DFT results

When tetragonal SrHCl [P4/nmm] is calculated with HSE06@PBE, the calculated direct band gap is 5.111 eV.
We ran PBE0@PBE on monoclinic SnO2 [C2/c] and found that its calculated direct band gap is 3.481 eV. As measured, SnO2 (rutile, P42/mnm) has a band gap of 3.8 eV (powder, UV-vis-NIR diffuse reflectance).
When HfGeO4 [Cmmm] (-2.4% biaxial strain in the (010) plane) is calculated with PW91, the calculated direct band gap is 1.927 eV.
When gamma-InSe is calculated with hybrid DFT (HSE06), the calculated direct band gap is 1.007 eV. As measured, InSe (R3m) has a smallest direct gap of 1.35 eV (rhombohedral).
We ran DFT (PBEsol) on rhombohedral ScAlO3 [R3c] and found that its calculated direct band gap is 4.812 eV.
When orthorhombic ordered Si0.25Ge0.75O2 [Immm] (-3% isotropic strain within the (001) plane) is calculated with PBEsol+D3, the calculated direct band gap is 2.699 eV.
When a sheet of SnPt2Se6 (on the lattice of SnPt2S6) is calculated with hybrid DFT (HSE06), the calculated direct band gap is 1.925 eV.
When a sheet of PbSn3O4 (+1.2% uniaxial strain along a shortest lattice vector) is calculated with DFT (PBEsol), the calculated direct band gap is 2.703 eV.
When 3R-MoS2 (+0.5% isotropic strain within the (0001) plane) is calculated with HSE06@PBE, the calculated direct band gap is 2.211 eV.
We ran MS2 on orthorhombic perovskite YScO3 and found that its calculated direct band gap is 4.968 eV.
When monoclinic HfZrTi2O8 [Cm] is calculated with HSEsol, the calculated direct band gap is 5.035 eV.
When GeSnO2 [P4mm] is calculated with PBE0@PBE, the calculated direct band gap is 3.445 eV.